{"formula": "GdI3 (gadolinium(III) iodide)", "case": "nanosheet", "xc": "HISS", "maximum local spin moment [μB]": 7.035}
{"formula": "B5PAs3Sb", "sg": "R3m", "case": "+2% biaxial strain in the (10-10) plane", "xc": "hybrid DFT (HSE06)", "computed smallest direct gap [eV]": 2.158, "energy relative to the unstrained structure [meV/atom]": 12.04, "⟨σ∥⟩ (tension positive) [GPa]": 6.705}
{"formula": "orthorhombic LuPdAl intermetallic", "sg": "Pnma", "xc": "r²SCAN+SOC", "computed band gap [eV]": 0.00}
{"formula": "Ba2UP2O10", "sg": "C2/m", "xc": "DFT-PBEsol", "enthalpy of formation [eV atom⁻¹]": -2.92}
{"formula": "triclinic chromium selenide (Cr3Se4)", "sg": "P-1", "case": "under biaxial strain of +1.5% in the (001) plane", "xc": "DFT-PBEsol", "longest Cr bond length in the first coordination shell [angstrom]": 2.612, "ε⊥ (normal to the (001) plane) [%]": -1.230}
{"formula": "orthorhombic Sb2Te3 (antimony tritelluride)", "sg": "Fmm2", "measured": "Sb2Te3 (R-3m): hole mass = 0.34 m_e (lower valence band, pocket principal axis m2)", "xc": "r²SCAN+D3(BJ)", "remark": "doubtful: the gap is so narrow that the bands may be inverted", "hole effective mass (harmonic mean over directions) [m_0]": 0.163}
{"formula": "rhombohedral SnCd3Se2Te2", "sg": "R3m", "xc": "hybrid DFT (HSE06)", "computed band gap [eV]": 0.00}
{"formula": "CaCd2P2", "sg": "P-3m1", "xc": "DFT-PBEsol", "remark": "without LO-TO splitting", "highest-frequency Γ mode without LO–TO splitting [cm-1]": 254}
{"formula": "MgCdHfO4", "sg": "Imma", "xc": "MACE-MPA-0 (machine-learned potential)", "V/N [Å^3/atom]": 13.2}
{"formula": "monoclinic WNi5PtCu5 intermetallic", "sg": "Cm", "xc": "DFT (r2SCAN)", "lattice constant a [angstrom]": 11.03, "b [angstrom]": 3.667, "unit-cell edge length c [angstrom]": 6.964, "crystal density [g cm⁻³]": 11.67, "mean nearest-neighbor separation [angstrom]": 2.483, "β angle of the conventional unit cell [°]": 90.33}
{"formula": "Cu3Pb", "sg": "I4/mmm", "xc": "DFT (r2SCAN)", "enthalpy of formation [eV atom⁻¹]": 0.26}
{"formula": "triclinic C15H10O2", "sg": "P-1", "measured": "volume = 9.78 Å³/atom (296 K, diffraction)", "xc": "rVV10", "V/N [Å^3/atom]": 9.3}
{"formula": "HgIn4P4Se", "sg": "R3m", "xc": "EV93", "computed smallest direct gap [eV]": 0.797}
{"formula": "LiNi3C", "sg": "Pm-3m", "xc": "SevenNet-l3i5 (machine-learned potential)", "bulk modulus B0 [GPa]": 167}
{"formula": "orthorhombic SnBrCl", "sg": "Cmmm", "xc": "DFT (r2SCAN)", "hole effective mass (harmonic mean over directions) [m_0]": 0.665}
{"formula": "wurtzite BeTe", "sg": "P63mc", "xc": "DFT (r2SCAN)", "electron effective mass m* [m_0]": 0.35}